Simulation summary

In substituting for Zn in chalcopyrite ZnSnP2 (I-42d) (25% In) was studied in r2SCAN, where its unit cell dimension a equals 5.773 Å, its unit-cell parameter c equals 11.34 Å, its mean dopant–neighbour distance over the 4 closest atoms equals 2.553 Å and its ΔV/V (per-atom volumes) equals 4.514 %.
Ba substituting for Cs (Ba_{Cs}) in CsMg2Cd2As3 (P-4m2) (1 out of 4) was studied in r2SCAN, where its unit cell dimension a equals 4.495 Å, its unit-cell parameter c equals 10.57 Å, its mean dopant–neighbour distance over the 20 closest atoms equals 4.115 Å and its ΔV/V (per-atom volumes) equals -2.978 %.
Ba2Zn4AlSn3 (P-4m2) was studied in r2SCAN, where its unit cell dimension a equals 4.658 Å and its unit-cell parameter c equals 11.36 Å.
Within r2SCAN, Re substituting for Cr in Cr (Im-3m) (1 in 32) (remark: doubtful) is found to have a unit cell dimension a of 2.955 Å and a ΔV/V (per-atom volumes) of 13.96 %.
Se substituting for Br (Se_{Br}) in KHBr2 (I4/mcm) (1 out of 16) was studied in HSE06, where its unit cell dimension a equals 7.415 Å, its unit-cell parameter c equals 8.538 Å, its d_avg (doped site to nearest atom) equals 1.500 Å and its ΔV/V (per-atom volumes) equals 1.544 %.
Within r2SCAN+D3(BJ), In substituting for Nb (In_{Nb}) in Ta2NbMoSe8 (P-6m2) (1 out of 4) is found to have a unit cell dimension a of 3.428 Å, a unit-cell parameter c of 25.97 Å, a mean dopant–neighbour distance over the 6 closest atoms of 2.713 Å and a ΔV/V (per-atom volumes) of 1.107 %.
Within r2SCAN, Ge substituting for Al (site 2 of 2) in In4Al2NP5 (Pm) (1 in 4) is found to have a unit cell dimension a of 6.877 Å, a b-axis lattice constant of 3.984 Å, a unit-cell parameter c of 9.723 Å, a mean dopant–neighbour distance over the 4 closest atoms of 2.406 Å and a ΔV/V (per-atom volumes) of 0.671 %.
Within r2SCAN, Na3BS3 (C2/c) is found to have a unit cell dimension a of 11.74 Å, a b-axis lattice constant of 6.625 Å and a unit-cell parameter c of 8.339 Å. When it is measured, a = 11.853, b = 6.664, c = 8.406 Å (on the paper's own axes).
Within r2SCAN, Al substituting for Ge in Hf2Ge (I4/mcm) (1 in 8) is found to have a unit cell dimension a of 6.629 Å, a unit-cell parameter c of 5.273 Å, a mean dopant–neighbour distance over the 10 closest atoms of 2.795 Å and a ΔV/V (per-atom volumes) of 0.605 %.
Within r2SCAN, Sr3CaAl8 (P3m1) is found to have a unit cell dimension a of 5.821 Å and a unit-cell parameter c of 9.425 Å.
WSi5C5N (P1) (far pair) was studied in r2SCAN, where its unit cell dimension a equals 6.207 Å, its b-axis lattice constant equals 6.280 Å, its unit-cell parameter c equals 6.928 Å and its shortest N–N distance equals 4.402 Å.
Within HSE06, Rb3NbSe2Te2 (Fmm2) is found to have a unit cell dimension a of 11.13 Å, a b-axis lattice constant of 13.24 Å, a unit-cell parameter c of 8.942 Å, a ρ of 3.844 g/cm³, a mean NN distance of 2.859 Å and a mean nearest-neighbour distance of Se of 2.368 Å.